Simulation summary

## Ag3Br2I in I4/mmm
MACE-MPA-0 (machine-learned potential) results
V/N: 26.6 Å³/atom

## MgGe2Br6 in P-3m1
rVV10 results
E_f: -1.18 eV per atom

## HfTiO4 in Pmc21, -0.75% biaxial strain in the (100) plane
AM05 results
effective mass of electrons: 1.47 m_0

## In3AlSb2As2 in C2
PET-OMAD-S (machine-learned potential) results
elastic Debye temperature θ_D: 225.1 K

## WMoS2Se2 in P-6m2, -1% uniaxial strain along [1-100]
GFN1-xTB (tight binding) results
frequency of the lowest Γ-point optical mode (negative values denote imaginary frequencies): 20.49 cm^-1

## MoReSe4, free-standing 2D crystal
DFT (PBEsol) results
density of states N(E) averaged over approximately E_F ± 0.2 eV: 0.416 states/eV per atom

## InGa4As5 in R3m, at 8 GPa
HSE06 hybrid DFT results
calculated band gap: 1.50 eV
measured: Ga0.8In0.2As (alloy, F-43m): band gap = 1.13 eV (film, 300 K, direct; epitaxial single crystal on (100) GaAs, n = 1e17-1e18 cm-3, electroreflectance)

## Hg3S2Se in P3m1
PET-OMat-S (machine-learned potential) results
C44: 13.90 GPa
ν (Hill average): 0.339
polycrystalline longitudinal elastic wave velocity v_l: 3.044 km/s
aggregate shear-wave velocity V_S: 1.503 km/s
elastic Debye temperature θ_D: 165.0 K

## hexagonal-diamond germanium in P63/mmc, +0.5% strain applied along the [11-20] axis
Tersoff (force field) results
remark: without LO-TO splitting
highest-frequency Γ mode without LO–TO splitting: 330 cm^-1
measured: unstrained Ge (4-layer polytype, P63/mmc): highest zone-centre phonon = 299 cm⁻¹ (powder, Raman)

## GeSiP2 in Cm, +1.5% biaxial strain in the (010) plane
WC results
density of states N(E) averaged over approximately E_F ± 0.2 eV: 0.196 states/eV per atom
mean magnitude of the group velocity on the Fermi surface: 12.90 10⁵ m/s

## Co5Pd3 in P-6m2, -0.5% strain applied along the [0001] axis
MACE-MPA-0 (machine-learned potential) results
strain energy per atom: 0.259 meV per atom
uniaxial normal stress (compression negative): -1.296 GPa

## BaTi3O6 in P4/mmm, under an applied pressure of 12 GPa
DFT (PBE) results
remark: doubtful: the run may have ended in a false, metastable or unconverged electronic or spin state
a-axis length: 3.871 Å
c: 7.612 Å
crystal density: 5.489 g/cc
⟨d_NN⟩: 2.052 Å
distance from barium to the closest atom in its first coordination shell: 2.737 Å
maximum first-shell bond length around barium: 2.859 Å